{"compound": "In2 N4 Sc1 Y1", "space_group": "Pmm2", "method": "evGW0@r2SCAN", "theoretical energy gap [eV]": 2.36}
{"compound": "AlB2-type scandium diboride", "system": "biaxial ε∥ = +0.8%, (0001) plane", "method": "HSE12s", "volume [Å³/atom]": 10.1, "lab value": "unstrained ScB2 (P6/mmm): volume 10.08 Å³/atom (diffraction)"}
{"compound": "Lu2Se3", "space_group": "C2/c", "method": "PBEsol", "remark": "doubtful", "relative permittivity εr (electronic contribution, averaged over directions)": 8.285, "direction-averaged n(0)": 2.878}
{"compound": "Bi2 Mg1 O6", "space_group": "P4_2/mnm", "system": "biaxial ε∥ = +0.5%, (001) plane", "method": "PBEsol", "remark": "without LO-TO splitting", "top zone-centre optical mode [cm^-1]": 637}